Calculated properties

ordered Si$_{0.5}$Sn$_{0.5}$ in #119, pressure: 6 GPa / PBEsol / change in volume: -6.657 %
Ge3SnO4, sheet / PBE (remark: doubtful) / ionization energy: 5.34 eV
lanthanum lutetium oxide (LaLuO$_3$) in #156, (0001) plane strained biaxially by -0.75% / PBE+D3(BJ) / volume: 14.5 Å³/atom
Ti$_2$CS in #194 / r2SCAN / energy of formation: -1.46 eV/atom
MgZn2O3 in Cm / rigid-ion Morse (force field) / volume: 11.8 Å³/atom
Bi in I41/amd / PET-OMAD-S (machine-learned potential) (remark: without LO-TO splitting) / top optical phonon: 74 cm-1; vs experiment: Bi (phase not stated): highest zone-centre phonon = 97 cm⁻¹ (single crystal, A1g mode, Raman spectroscopy)
rosiaite-type SrSb$_2$O$_6$, (0001) plane strained biaxially by -3.6% / PBE0@PBE / calculated band gap: 5.85 eV; vs experiment: unstrained SrSb2O6 (P-31m): band gap = 5.0 eV (powder, optical)
rock-salt CdO, pressure: 3 GPa / TPSS (remark: doubtful) / density of states within about 0.2 eV of the Fermi level: 0.039 states/eV per atom
gallium aluminum oxide (GaAlO$_3$) in #8, -1% axial strain in the [010] direction / LDA / calculated band gap: 2.79 eV; vs experiment: GaAlO3 (alloy, R-3c): band gap = 6.45 eV (film, XPS energy-loss onset)
HfZrO4 in Pc / LDA / calculated band gap: 3.73 eV
intermetallic FeIr$_3$ in #221 / PET-OMat-S (machine-learned potential) (remark: not the ground state) / shear modulus (Hill average): 160.1 GPa / Young's modulus (Hill average): 353.8 GPa / elastic constant C11: 300.1 GPa / elastic constant C12: 73.94 GPa / elastic constant C44: 202.1 GPa / Poisson's ratio (Hill average): 0.105
TiSi in Cmmm, +4.5% biaxial strain in the (001) plane, other dimensions held / r2SCAN / lowest optical phonon at the zone centre (negative if imaginary): 99.78 cm⁻¹
ordered MgBr$_{1.5}$I$_{0.5}$ in #156, pressure: 2 GPa / vdW-DF-cx / calculated band gap: 3.25 eV
GeSnO4 in Cmmm / TASK / mean electron mass: 0.23 m_e
intermetallic Sn$_3$Bi$_2$ in #224 / PBEsol / calculated band gap: 0.00 eV
copper cadmium tin oxide (Cu$_2$CdSnO$_4$) in #164, (11$\bar{2}$0) plane strained biaxially by +0.8% / r2SCAN / lattice constant a: 3.422 Å / lattice constant c: 11.64 Å / density: 5.993 g/cm³ / mean distance to the nearest neighbour: 1.912 Å / shortest distance from Sn to its first shell of neighbours: 2.205 Å / longest distance from Sn to its first shell of neighbours: 2.220 Å
Si$_4$CSn$_3$ in #6, +2.4% axial strain in the [100] direction / PBEsol / density of states within about 0.2 eV of the Fermi level: 0.221 states/eV per atom / energy relative to the unstrained cell: 2.439 meV/atom / uniaxial stress, positive in tension: 1.570 GPa
InGaNSb in #156 / PET-OMAD-S (machine-learned potential) / lowest optical phonon at the zone centre (negative if imaginary): 52.22 cm⁻¹
thorium zirconium oxide (ThZr$_2$O$_6$) in #12, same cell size and shape as ThTi$_2$O$_6$ / r2SCAN / lowest optical phonon at the zone centre (negative if imaginary): -95.62 cm⁻¹ / mean electronic relative permittivity: 4.327 / long-wavelength refractive index (mean over directions): 2.080
SnSSe, sheet / HSEsol / calculated band gap: 1.63 eV
Si$_2$CGe in #156 / r2SCAN (remark: doubtful: it includes the strain energy of another functional's geometry) / energy of formation: 0.26 eV/atom
Sr3HfRuO7 in I4mm, +1.6% biaxial strain in the (001) plane / PBE (remark: doubtful) / density of states within about 0.4 eV of the Fermi level: 0.244 states/eV per atom / energy relative to the unstrained cell: 5.655 meV/atom
silver zinc lead sulfide (Ag$_2$ZnPbS$_4$) in #121 / SevenNet-0 (machine-learned potential) / lowest optical phonon at the zone centre (negative if imaginary): 39.86 cm⁻¹
lead tin chloride (PbSnCl$_4$), isolated sheet, uniaxially strained by +2% along a shortest lattice vector / PBE / electron affinity: 4.37 eV
ordered Sn$_{0.2}$Si$_{0.8}$C in #119 / MACE-MPA-0 (machine-learned potential) / energy of formation: -0.04 eV/atom
ordered In$_{0.5}$Ga$_{0.5}$As$_{0.5}$Sb$_{0.5}$ in #25, same cell size and shape as InGaPSb / rev-vdW-DF2 / calculated band gap: 0.00 eV
calcium titanium oxide (CaTi$_2$O$_4$) in #63 / GFN1-xTB (tight binding) / density of states within about 0.4 eV of the Fermi level: 0.729 states/eV per atom
beta-NaS / PBEsol / lowest optical phonon at the zone centre (negative if imaginary): 64.02 cm⁻¹
2H-WSe$_2$ in #194, +2% axial strain in the [1$\bar{1}$00] direction / optB88-vdW / hole mass (harmonic mean over directions): 0.753 m_e; vs experiment: WSe2 (1H monolayer, P63/mmc): hole mass = 0.4 m_e (monolayer, doped, scanning SET compressibility)
cesium lithium bismuth chloride (Cs$_2$LiBiCl$_6$) in #123 / PBE / calculated smallest direct gap: 0.937 eV
ReO3-type WO$_3$, (001) plane strained biaxially by +1% / PBEsol (remark: doubtful) / lowest optical phonon at the zone centre (negative if imaginary): -334.5 cm⁻¹
cobalt palladium silicide (CoPdSi$_2$) in #4, (001) plane strained biaxially by -4.5% / PBE / calculated band gap: 0.00 eV